Computed values

ErAgTe2 (P3m1, No. 156), temperature: 300 / Boltzmann equation in r²SCAN+rVV10 / mean lattice thermal conductivity at 300 K by the Boltzmann equation in r2SCAN: 0.85 W/(m K) / lattice thermal conductivity in r2SCAN with dispersion forces at 300 K in the worst direction: 0.63 W/(m K) / ratio of the lattice thermal conductivity in r2SCAN with dispersion forces at 300 K in the best direction to that in the worst: 1.53 / mean width of the phonons, as a share of their frequency, in r2SCAN with dispersion forces at 300 K: 6.7 % / share of the lattice thermal conductivity that is tunnelling between modes at 300 K by the Boltzmann equation in r2SCAN: 13.00 %
(100)-oriented Pd5B surface (P21/c, No. 14) / DFT (r2SCAN) / surface energy: 1.72 J/m²
NiAsO3 (P21/c, No. 14), temperature: 100 / r²SCAN+U / share of the heat-carrying phonons' scattering that is by four-phonon collisions at 100 K by the Boltzmann equation in r2SCAN+U: 14.1 % / free path beyond which half of the heat is carried at 100 K by the Boltzmann equation in r2SCAN+U: 25.8 nm
AgCd2AlS4 (I-42m, No. 121) / r²SCANh / static dielectric constant: 8.2
antifluorite Mg2Si / PBEsol, at 300 K with vibrations / volume at 300 K with vibrations by PBEsol: 21.43 Å³ per atom [experimental value: volume = 21.22 Å³/atom (diffraction)]
MoTeS (P-3m1, No. 164) / r²SCAN+D4 / net magnetic moment: 0.00 μB per atom
RhSbSe (P213, No. 198) / DFT (r2SCAN) / lattice thermal conductivity along a at 300 K by the Boltzmann equation in r2SCAN: 16.13 W/(m K) / lattice thermal conductivity along b at 300 K by the Boltzmann equation in r2SCAN: 16.13 W/(m K) / lattice thermal conductivity along c at 300 K by the Boltzmann equation in r2SCAN: 16.13 W/(m K) / free path beyond which half of the heat is carried at 300 K by the Boltzmann equation in r2SCAN: 87.4 nm / mean lattice thermal conductivity with one isotope of each element at 300 K by the Boltzmann equation in r2SCAN: 16.98 W/(m K) / share of the heat-carrying phonons' scattering that is by four-phonon collisions at 300 K by the Boltzmann equation in r2SCAN: 3.8 %
Sr2Sb2O7 weberite / hybrid DFT (HSE06) (remark: or more) / least vertical distance from the electrons' band to the next, near its edge, in HSE06: 3 eV
Li5MgIn2 (I4/mmm, No. 139) / DFT (r2SCAN) / shear modulus: 17 GPa / Young's modulus: 42 GPa
double perovskite Sr2TmRuO6 / DFT (r2SCAN) (remark: 4f moments left out) / net magnetic moment: 0.00 μB per atom
YSb3S6 (P21/m, No. 11) / hybrid DFT (HSE06) / computed least direct gap: 1.56 eV
Zn2InPN4 (Pmn21, No. 31) / BSE on r²SCAN / linear dichroism of the N K edge: 2.12 Mb / depth of the N K edge's first peak under the conduction band by the Bethe-Salpeter equation: -3.0 eV